Formula & Space group & Theory & V/N [Å³/atom] & measured \\
\hline
In4As2S3 & P1 & r²SCAN+rVV10 & 26.8 & - \\
HfVO3 & P63/mmc & r²SCAN+U & 12.5 & - \\
Sr3YFeN4 & P21/c & DFT-r2SCAN & 17.1 & - \\
pentacalcium trialuminate & Cmc21 & DFT-r2SCAN & 12.7 & volume 12.70 Å³/atom (diffraction) \\